According to HSE06+D3, monoclinic tetrafluoroethylene (C$_2$F$_4$) (#14) (remark: without LO-TO splitting) has a highest Γ-point phonon frequency of 1949 cm^-1. According to HSE06, WRuAg2 (I-4m2) (remark: without LO-TO splitting) has a highest Γ-point phonon frequency of 213 cm^-1. According to PBEsol, orthorhombic yttrium nickel boride YNiB$_2$ (#38) (+2.25% axial strain in the [100] direction) (remark: without LO-TO splitting) has a highest Γ-point phonon frequency of 1009 cm^-1. At the HSE06 level, tetragonal intermetallic CaCuNiGa$_2$ (#119) (remark: without LO-TO splitting) shows a highest Γ-point phonon frequency of 236 cm^-1. At the r²SCAN level, monoclinic Mg$_4$InGaP$_2$N$_8$ (#6) (remark: without LO-TO splitting) shows a highest Γ-point phonon frequency of 933 cm^-1. At the HSE06+D3(BJ) level, trigonal zirconium niobium sulfide ZrNb$_3$S$_8$ (#164) (remark: without LO-TO splitting) shows a highest Γ-point phonon frequency of 416 cm^-1. At the HSE06 level, cubic intermetallic Hf$_2$IrCu (#225) (remark: without LO-TO splitting) shows a highest Γ-point phonon frequency of 146 cm^-1. Experimentally, unstrained N2 (Pa-3) has a highest zone-centre phonon of 2328 cm⁻¹ (Raman). At the rev-vdW-DF2 level, N (P63/mmc) (+4.5% uniaxial strain along [11-20], other dimensions held) (remark: without LO-TO splitting) shows a highest Γ-point phonon frequency of 2367 cm^-1. According to r²SCAN, trigonal In$_2$SnSTe$_2$ (#156) (in the unit cell of In$_2$GeSTe$_2$) (remark: without LO-TO splitting) has a highest Γ-point phonon frequency of 166 cm^-1. At the PBEsol level, trigonal lanthanum copper phosphide LaCu$_2$P$_2$ (#164) (remark: without LO-TO splitting) shows a highest Γ-point phonon frequency of 324 cm^-1. At the PBEsol level, Pd3Cu2Ge (Cmmm) (-2% uniaxial strain along [010]) (remark: without LO-TO splitting) shows a highest Γ-point phonon frequency of 229 cm^-1. At the PBEsol level, rhombohedral vanadium diboride (VB$_2$) (#166) (in the unit cell of CrB$_2$) (remark: without LO-TO splitting) shows a highest Γ-point phonon frequency of 1053 cm^-1.